CsClO4·H2O in P21 by r2SCAN+rVV10 => formation energy -0.88 eV per atom
CoCa2O4 in Pnma, #62 by HSE06 => formation energy -2.20 eV per atom
dipotassium tetrabromopalladate in P4/mmm, #123 by optB86b-vdW => formation energy -1.19 eV per atom [expt.: formation enthalpy -908.8 kJ/mol]
TaTlF6 in Fm-3m, #225 by r²SCAN => formation energy -3.18 eV per atom
BeSiO3 in Ama2, #40 by r2SCAN0 => formation energy -2.96 eV per atom
Ni4Ta2P in P4_2/mnm, #136 by r²SCAN => formation energy -0.32 eV per atom
RuNaF6 in R-3, #148 by r²SCAN => formation energy -2.33 eV per atom
GaSi2P in Pmm2, #25 by r²SCAN => formation energy -0.25 eV per atom
TiVFe2Co4 in P4/mmm by r²SCAN => formation energy -0.23 eV per atom
antimony(III) sulfide in C2/m, #12 by r2SCAN+rVV10 => formation energy -0.25 eV per atom [expt.: Sb2S3 (amorphous): formation enthalpy -35.2 kcal/mol (298 K, orange form)]
MnZnN2 in P1, #1 by r²SCAN => formation energy -0.22 eV per atom
Ag2Te in P21/c by PBE => formation energy -0.04 eV per atom [expt.: formation enthalpy -37.3 kJ/mol, or -0.129 eV per atom]